## monoclinic W2MoSeS3Te2 (Cm)
HSE06+D3 results
average volume per atom: 20.6 Å³ per atom

## orthorhombic Au2Ag6Sb (Immm), (010) face, 4.3-Å-thick slab
WC results
DOS near EF (about ±0.2 eV): 0.338 states/eV per atom

## tetragonal Ca2Ta2NiPd11 (I4/mmm)
N12 results
average volume per atom: 15.7 Å³ per atom

## SrCa4O5 (C2/m)
rigid-ion Morse (force field) results
GH: 59.34 GPa
Young's modulus E in the Hill approximation: 150.4 GPa
polycrystalline Poisson's ratio ν (Hill average): 0.268
longitudinal wave speed cL in a polycrystal: 6.993 km s⁻¹
transverse elastic wave velocity in the polycrystal: 3.939 km s⁻¹
elastic-constant Debye temperature TD: 538.3 K

## tetragonal TaW3 (P4/mmm), substitutional titanium impurity at the tungsten site (next to 8 W), 1 of 24 replaced
MACE-MPA-0 (machine-learned potential) results
substitution energy: -0.02 eV

## trigonal Ta3W4Mo2 (P-3m1), neutral molybdenum on the tantalum site (next to 1 Mo, 3 Ta and 4 W), 36-atom cell, chemical potentials of the pure elements
r2SCAN+rVV10+SOC results
remark: doubtful: it includes the strain energy of another functional's geometry
defect formation enthalpy ΔHf: -0.05 eV

## rhombohedral Y2Ir3Ga (R-3m), neutral gallium on the iridium site, 24-atom cell, chemical potentials of the pure elements
LDA results
remark: doubtful: it includes the strain energy of another functional's geometry
defect formation enthalpy ΔHf: 0.28 eV

## monoclinic Ag2GeS3 (Cc), (010) face, 12.1-Å-thick slab
HSEsol results
computed minimum direct energy gap: 1.989 eV
observed: bulk Ag2GeS3 (Cmc21): smallest direct gap 2.13 eV (powder, UV-vis diffuse reflectance)

## monoclinic Bi3InSb2Te9 (Cm), ultrathin sheet, number of layers: 1
HSEsol+SOC results
remark: doubtful
ionization potential: 5.38 eV

## Cd2Hg2S3Te (Pm), neutral Hg-on-Te antisite, 32-atom cell, from the pure elements
SCAN results
remark: doubtful: it includes the strain energy of another functional's geometry
defect formation enthalpy ΔHf: 1.14 eV

## monoclinic Hf2Zr3C5 (C2/m), (100) face, 4.7-Å-thick slab
HISS results
workfunction: 3.74 eV

## monoclinic Hf2PtSe4Te2 (Cm)
r2SCAN+D3(BJ) results
average volume per atom: 25.8 Å³ per atom